{"compound": "hcp Re", "space_group": "P63/mmc", "system": "at 2.5 GPa", "method": "DFT (r2SCAN)", "average DOS within approximately ±0.2 eV of the Fermi level [states/eV per atom]": 0.738, "Drude plasma energy ħω_p averaged over directions [eV]": 7.719, "free-carrier plasma energy in the ab plane [eV]": 7.055, "Drude plasma frequency for light polarized along c [eV]": 8.900, "directionally averaged resistivity–mean free path product [10⁻¹⁶ Ω m²]": 6.044, "ρλ perpendicular to the c-axis [10⁻¹⁶ Ω m²]": 7.229}
{"compound": "B2 cobalt aluminide", "space_group": "Pm-3m", "method": "DFT (r2SCAN)", "average DOS within approximately ±0.2 eV of the Fermi level [states/eV per atom]": 0.344, "⟨vF⟩ [10⁵ m/s]": 2.960, "Drude plasma energy ħω_p averaged over directions [eV]": 3.795, "directionally averaged resistivity–mean free path product [10⁻¹⁶ Ω m²]": 19.64}
{"compound": "AlB2-type HfB2", "space_group": "P6/mmm", "method": "r2SCAN+rVV10", "average DOS within approximately ±0.2 eV of the Fermi level [states/eV per atom]": 0.095}
{"compound": "body-centered cubic niobium", "system": "[110] axis strained uniaxially by -2%", "method": "DFT (r2SCAN)", "average DOS within approximately ±0.2 eV of the Fermi level [states/eV per atom]": 1.445, "⟨vF⟩ [10⁵ m/s]": 5.812, "Drude plasma energy ħω_p averaged over directions [eV]": 9.279, "directionally averaged resistivity–mean free path product [10⁻¹⁶ Ω m²]": 3.941, "strain energy per atom [meV atom⁻¹]": 1.466, "uniaxial stress σ (positive in tension) [GPa]": -1.000, "lab value": "unstrained Nb (Im-3m): plasma energy = 7.21 eV (from infrared Drude fit, optical), product of resistivity and mean free path = 3.72 10⁻¹⁶ Ω m² (the material constant of Mayadas et al.)"}
{"compound": "HfWTiC3", "space_group": "P3m1", "system": "lattice fixed to that of HfWVC3", "method": "PW91", "average DOS within approximately ±0.2 eV of the Fermi level [states/eV per atom]": 0.255}
{"compound": "IrNi", "space_group": "P-3m1", "method": "DFT-PBEsol", "average DOS within approximately ±0.2 eV of the Fermi level [states/eV per atom]": 1.542, "⟨vF⟩ [10⁵ m/s]": 2.749, "electron spin polarization in an energy window around EF [%]": -3.60, "largest atomic spin magnetic moment [μ_B]": 0.046}
{"compound": "TaNbCo6", "space_group": "P-6m2", "method": "DFT-PBE", "average DOS within approximately ±0.2 eV of the Fermi level [states/eV per atom]": 0.998}
{"compound": "hcp Mg", "space_group": "P63/mmc", "method": "DFT-PBE", "average DOS within approximately ±0.2 eV of the Fermi level [states/eV per atom]": 0.428}